Computed values

InGaNAs (space group R3m, No. 160), (112̄0) surface, 3.8 Å thick layer / GGA-PBE / ionization potential (IP) 5.36 eV
ordered Cd₀.₅Zn₀.₅Cl₂ (space group C2/m, No. 12), two-dimensional structure, number of layers: 2 / PBEsol+D3(BJ) / ionization potential (IP) 7.87 eV
ordered Hf₀.₅Zr₀.₅Se₂ (space group C2/m, No. 12), two-dimensional structure, number of layers: 2 / PBE+D3(BJ) / ionization potential (IP) 5.46 eV
GaAl2As3, (010) film, about 12 Å thick ({110} on the underlying cubic axes), with Sb for the outermost As / MS2 / ionization potential (IP) 4.83 eV
CdTe, (110) surface, 11.4 Å thick layer / GGA-PBEsol / ionization potential (IP) 5.21 eV; vs expt.: ionisation energy = 5.78 eV ((110) face, photothreshold)
Al₂NP (space group P3m1, No. 156), (112̄0) surface, 7.0 Å thick layer / PBE+D3 / ionization potential (IP) 5.33 eV
CaC2-I (space group I4/mmm), (110) surface, 16.2 Å film / HSE06@PBE / ionization potential (IP) 5.81 eV
ordered SnS₀.₅Se₀.₅ (space group Pmn2₁, No. 31), (100) surface, 6.2 Å thick layer / HSE / ionization potential (IP) 5.43 eV
MoWSe₃Te, two-dimensional structure / GGA-PBEsol (remark: doubtful) / ionization potential (IP) 4.91 eV
beta-Ga₂Se₃ (space group Cc, No. 9), (010) surface, 17.5 Å thick layer / GGA-PBEsol / ionization potential (IP) 5.37 eV
Zr₃S₄Se₂, two-dimensional structure / GGA-PBEsol / ionization potential (IP) 5.93 eV
TiO₂ (space group Pnma, No. 62), (001) surface, 9.0 Å thick layer / r²SCAN / ionization potential (IP) 6.91 eV; vs expt.: TiO2 (P42/mnm): ionisation energy = 7.36 eV (single crystal, (001) face, photoelectron spectroscopy)
SrTe₂ (space group Pa3̄, No. 205), (001) surface, 11.9 Å thick layer / GGA-PBE / ionization potential (IP) 4.90 eV
SrS, (001) film, about 9 Å thick, with Pb for the outermost Sr / LDA / ionization potential (IP) 4.73 eV
ordered Cd₀.₅Zn₀.₅O (space group P3m1, No. 156), (112̄0) surface, 8.4 Å thick layer / GGA-PBEsol / ionization potential (IP) 5.78 eV
Pb3CdTe4 (space group C2/m), (100) surface, 21.9 Å film / GGA-PBE / ionization potential (IP) 4.13 eV